Calculated properties

SevenNet-l3i5 (machine-learned potential) predicts that tetragonal PbY₂ZrO₆ in No. 121 has a lowest optical phonon at the zone centre (negative if imaginary) of -256.1 cm⁻¹.
PBEsol predicts that rhombohedral ordered Si₀.₅Ge₀.₅ in No. 160 (+2.4% biaxial strain in the (0001) plane, other dimensions held) has a lowest optical phonon at the zone centre (negative if imaginary) of 89.64 cm⁻¹.
PET-OMat-S (machine-learned potential) gives a sheet of TaWS4 (+1.2% biaxial strain in its plane) a lowest optical phonon at the zone centre (negative if imaginary) of 111.1 cm⁻¹.
GFN1-xTB (tight binding) predicts that wurtzite GaP has a lowest optical phonon at the zone centre (negative if imaginary) of 71.61 cm⁻¹.
PBE predicts that hexagonal BaIn₂SbP in No. 186 has a lowest optical phonon at the zone centre (negative if imaginary) of 29.42 cm⁻¹.
PBEsol predicts that rhombohedral ordered In₁.₅Al₀.₅O₃ in No. 146 (-3.6% biaxial strain in the (0001) plane, other dimensions held) has a lowest optical phonon at the zone centre (negative if imaginary) of 139.8 cm⁻¹.
PET-OMat-S (machine-learned potential) predicts that tetragonal ZrSi₅N₈ in No. 82 has a lowest optical phonon at the zone centre (negative if imaginary) of 89.24 cm⁻¹.
r2SCAN gives MgSnN2 in R3m (on the lattice of MgGeN2) a lowest optical phonon at the zone centre (negative if imaginary) of 82.66 cm⁻¹.
PET-OMat-S+D3(BJ) (machine-learned potential) gives trigonal ordered GaTe₀.₇₅S₀.₂₅ in No. 156 (-2% biaxial strain in the (0001) plane) a lowest optical phonon at the zone centre (negative if imaginary) of 18.52 cm⁻¹.
MACE-MPA-0+D3(BJ) (machine-learned potential) predicts that rhombohedral Sb₂Te₃ in No. 166 (-1.5% biaxial strain in the (0001) plane) has a lowest optical phonon at the zone centre (negative if imaginary) of 55.21 cm⁻¹.
r2SCAN predicts that rutile GeO2 in P42/mnm (at 5 GPa) has a lowest optical phonon at the zone centre (negative if imaginary) of 158.2 cm⁻¹.
PET-OMat-S (machine-learned potential) gives tetragonal WO₃ in No. 129 (+0.75% biaxial strain in the (001) plane) (remark: doubtful) a lowest optical phonon at the zone centre (negative if imaginary) of -60.71 cm⁻¹.
SevenNet-l3i5 (machine-learned potential) predicts that orthorhombic KLaZr₂O₆ in No. 38 has a lowest optical phonon at the zone centre (negative if imaginary) of -34.96 cm⁻¹.
PET-OMat-S (machine-learned potential) gives cubic KRbVF₆ in No. 216 a lowest optical phonon at the zone centre (negative if imaginary) of -69.10 cm⁻¹.
PBE predicts that trigonal ordered Hg₀.₅Zn₀.₅Te in No. 156 has a lowest optical phonon at the zone centre (negative if imaginary) of 24.93 cm⁻¹.
PBEsol gives 4H-SiC (-2.4% uniaxial strain along [0001], other dimensions held) a lowest optical phonon at the zone centre (negative if imaginary) of 188.3 cm⁻¹ and a mean electronic relative permittivity of 7.151. Measurements on unstrained SiC (4-layer polytype, P63mc) find an electronic permittivity of 6.78 (along c, fit to measured refractive indices).
PBE+D3(BJ) gives K2SrH2Br2 in P4/mmm (at 4 GPa) a lowest optical phonon at the zone centre (negative if imaginary) of -349.8 cm⁻¹.
MACE-MPA-0 (machine-learned potential) gives orthorhombic VNbSi₂ in No. 47 a lowest optical phonon at the zone centre (negative if imaginary) of -144.6 cm⁻¹.
PBEsol predicts that cubic Mg₂AgLi in No. 225 (at 8 GPa) has a lowest optical phonon at the zone centre (negative if imaginary) of 189.8 cm⁻¹.
r2SCAN predicts that a 2D sheet of Bi₂Te₂S (+3.6% uniaxial strain along a shortest lattice vector) has a lowest optical phonon at the zone centre (negative if imaginary) of 30.83 cm⁻¹.
r2SCAN+rVV10 predicts that tetragonal LaOBiS₂ (+1.5% uniaxial strain along [110], other dimensions held) has a lowest optical phonon at the zone centre (negative if imaginary) of -105.8 cm⁻¹.
MACE-MPA-0 (machine-learned potential) predicts that monoclinic Cd₃CuO₄ in No. 12 has a lowest optical phonon at the zone centre (negative if imaginary) of -125.0 cm⁻¹.
PBE+D3(BJ) gives BiSbSeTe2 in P21/m a lowest optical phonon at the zone centre (negative if imaginary) of 37.99 cm⁻¹.
PET-OMat-S (machine-learned potential) predicts that tetragonal TaVRh₂ in No. 123 has a lowest optical phonon at the zone centre (negative if imaginary) of 106.1 cm⁻¹.
PBEsol gives rhombohedral ordered Mg₀.₅Hg₀.₅S in No. 160 (+3% biaxial strain in the (0001) plane) a lowest optical phonon at the zone centre (negative if imaginary) of 46.82 cm⁻¹.
MACE-MPA-0 (machine-learned potential) predicts that Hf2Zr3Se10 in I4/mmm has a lowest optical phonon at the zone centre (negative if imaginary) of -25.57 cm⁻¹.
PET-OMAD-S (machine-learned potential) predicts that rhombohedral Hf₃NbN₄ in No. 166 has a lowest optical phonon at the zone centre (negative if imaginary) of 94.16 cm⁻¹.
PET-OMat-S (machine-learned potential) gives tetragonal Mg₂BiTaN₄ in No. 119 a lowest optical phonon at the zone centre (negative if imaginary) of -216.9 cm⁻¹.
LDA predicts that orthorhombic P in No. 64 (+1% biaxial strain in the (010) plane, other dimensions held) has a lowest optical phonon at the zone centre (negative if imaginary) of 75.67 cm⁻¹.
SevenNet-l3i5 (machine-learned potential) predicts that trigonal Ni₂AgSn₂ in No. 156 has a lowest optical phonon at the zone centre (negative if imaginary) of 77.52 cm⁻¹.
LDA gives tetragonal CsO₂ (at 2 GPa) a lowest optical phonon at the zone centre (negative if imaginary) of 182.4 cm⁻¹.
r2SCAN gives orthorhombic Cd₂GaTaBi₄ in No. 25 a lowest optical phonon at the zone centre (negative if imaginary) of 16.56 cm⁻¹.